First-principles data

Compound; Symmetry; Theory; Volume per atom [Å^3/atom]; observed
Cd3MnTe4; Pmm2, no. 25; r2SCAN+rVV10; 33.6; -
LiTaO2; P63/mmc, no. 194; r²SCAN; 9.5; -
Er2SbSe; Pmmn, no. 59; r²SCAN; 25.9; -
Dy4Ni3Ge; Pmm2, no. 25; r²SCAN; 20.5; -
SrSiN2; Cmce, no. 64; r²SCAN; 13.7; SrSiN2 (P21/c): volume = 13.71 Å³/atom (150 K, diffraction)
hexagonal Pd2Ge; P-62m; r²SCAN; 15.1; -
CaHfSb2; R-3m, no. 166; PBEsol; 26.9; -
Sc3IrO6; R-3, no. 148; r2SCANh; 11.7; -
CdRh2O4; Fd-3m, no. 227; PBEsol; 12.0; -
Li2CdZnP2; R3m, no. 160; r²SCAN; 17.2; -
TbPO4; I41/amd; r²SCAN; 12.1; volume = 12.13 Å³/atom (diffraction)
δ′-Ti2N; -; r²SCAN; 12.6; volume = 12.58 Å³/atom (diffraction)
Ag16HgCd7Si8S32; Cm, no. 8; r2SCANh; 22.2; -
Ga2Te5; C2/m; r2SCAN+rVV10; 32.2; -
Pr3BiO6; Ia-3, no. 206; HSE06; 17.6; -
LaCu2Si2; I4/mmm; r²SCAN; 17.0; -